{"formula": "Cs₂CdPbBr₆", "sg": "Fm3̄m, #225", "xc": "PET-MAD-S 1.6 (machine-learned potential)", "remark": "without LO-TO splitting", "highest phonon wavenumber at q = 0 (without LO–TO splitting) [1/cm]": 176}
{"formula": "hcp Pd", "sg": "P63/mmc", "case": "+2% biaxial strain in the (10-10) plane, other dimensions held", "xc": "PET-OMAD-S (machine-learned potential)", "remark": "without LO-TO splitting", "highest phonon wavenumber at q = 0 (without LO–TO splitting) [1/cm]": 202}
{"formula": "MoSiC₂", "sg": "P6₃mc, #186", "xc": "PET-OMat-S (machine-learned potential)", "remark": "without LO-TO splitting", "highest phonon wavenumber at q = 0 (without LO–TO splitting) [1/cm]": 782}
{"formula": "strontium titanate (SrTiO₃)", "sg": "Amm2, #38", "case": "uniaxial strain ε = -0.8% along [100]", "measured": "unstrained SrTiO3 (cubic perovskite, Pm-3m): highest zone-centre phonon = 544 cm⁻¹ (single crystal, 300 K, infrared ellipsometry)", "xc": "GGA-PBEsol", "remark": "without LO-TO splitting", "highest phonon wavenumber at q = 0 (without LO–TO splitting) [1/cm]": 550}